Simulation summary

We ran rev-vdW-DF2 on CaAgMgSi2 [I-4m2] and found that its atomic volume is 19.7 Å³ per atom.
When Ir5Pt [No. 65] (+2% biaxial strain in the (001) plane) is calculated with HSE12s, the atomic volume is 14.4 Å³ per atom.
We ran LDA on BaIrNiCu [No. 160] (+0.8% biaxial strain in the (0001) plane) and found that its atomic volume is 20.0 Å³ per atom.
We ran LDA on Hf2Pb [No. 139] and found that its atomic volume is 21.3 Å³ per atom.
We ran LDA on InCl2Br [No. 12] and found that its atomic volume is 26.5 Å³ per atom.
When Mg5HgSe4Te2 [No. 156] is calculated with GGA-PBEsol, the atomic volume is 28.8 Å³ per atom.
When CdZnO2 [No. 122] is calculated with r2SCAN+rVV10, the atomic volume is 13.7 Å³ per atom.
Experiment gives CdSe (P63mc) a volume of 28.05 Å³/atom (diffraction). We ran HSE06 on CdSe [No. 225] and found that its atomic volume is 23.0 Å³ per atom.
When Sc2ZrCo3 [No. 123] is calculated with r²SCAN, the atomic volume is 15.9 Å³ per atom.
When RbIrS2 [No. 166] is calculated with r²SCAN, the atomic volume is 21.1 Å³ per atom.
We ran PBEsol0 on Sn2Pb3Se2Te3 [No. 160] (-2.4% uniaxial strain along [1-100]) and found that its atomic volume is 30.1 Å³ per atom.
When InAl4N5 [No. 166] is calculated with SCAN+rVV10, the atomic volume is 9.0 Å³ per atom.
In experiments on unstrained VO2 (P42/mnm), the volume is 9.77 Å³/atom (diffraction). When tetragonal rutile VO2 (+1% uniaxial strain along [110]) is calculated with BEEF-vdW, the atomic volume is 10.1 Å³ per atom.
When GaAl2P2Sb [No. 119] is calculated with r²SCAN, the atomic volume is 23.2 Å³ per atom.
We ran r²SCAN on BaAg2SiSe4 [No. 121] (+0.5% biaxial strain in the (001) plane) and found that its atomic volume is 26.4 Å³ per atom.
We ran MACE-MPA-0 (machine-learned potential) on Sr2PtCu3 [No. 166] and found that its atomic volume is 19.4 Å³ per atom.
We ran GGA-PBEsol on BaCaBiTaO6 [No. 146] and found that its atomic volume is 14.8 Å³ per atom.
When Cd5HgS4Se2 [No. 164] is calculated with HSE06, the atomic volume is 21.3 Å³ per atom.
In the lab, unstrained Zr3N4 (I-43d) shows a volume of 10.94 Å³/atom (diffraction). We ran LDA on Zr3N4 [No. 166] (-1.6% biaxial strain in the (0001) plane) and found that its atomic volume is 11.7 Å³ per atom.
As measured, WC (P-6m2) has a volume of 10.32 Å³/atom (diffraction). When rock-salt WC is calculated with SCAN, the atomic volume is 10.3 Å³ per atom.
We ran r²SCAN on Ti5Ge [No. 65] and found that its atomic volume is 16.4 Å³ per atom.
When VTiCN [No. 160] (at 7.5 GPa) is calculated with optB88-vdW, the atomic volume is 9.1 Å³ per atom.
We ran rVV10 on BiSeCl [Pmmn] and found that its atomic volume is 30.6 Å³ per atom.
We ran MACE-MPA-0 (machine-learned potential) on ZrSc [No. 51] (1 + 1 superlattice) and found that its atomic volume is 23.1 Å³ per atom.
We ran PET-OMat-S+D3(BJ) (machine-learned potential) on Ga4AlPAs4 [No. 160] (-1.5% biaxial strain in the (0001) plane) and found that its atomic volume is 21.9 Å³ per atom.
When V4WCr [No. 123] is calculated with SevenNet-l3i5 (machine-learned potential), the atomic volume is 13.4 Å³ per atom.
We ran EAM (force field) on NiPt2Au9 [No. 12] (-1.5% biaxial strain in the (001) plane) and found that its atomic volume is 16.0 Å³ per atom.
When BiAlO3 [No. 148] is calculated with LDA (remark: doubtful: it relaxed to a cell whose proportions differ from the given one's by over 8%), the atomic volume is 13.4 Å³ per atom.
When Zr5In [Cmmm] is calculated with SOGGA11, the atomic volume is 23.3 Å³ per atom.
When InCrO2 [No. 166] (+1% biaxial strain in the (11-20) plane) is calculated with HSE06, the atomic volume is 12.8 Å³ per atom.
We ran r2SCAN+D3(BJ) on As2SSe2 [No. 166] and found that its atomic volume is 22.0 Å³ per atom.
We ran N12 on LiCd2InTe4 [No. 121] and found that its atomic volume is 33.7 Å³ per atom.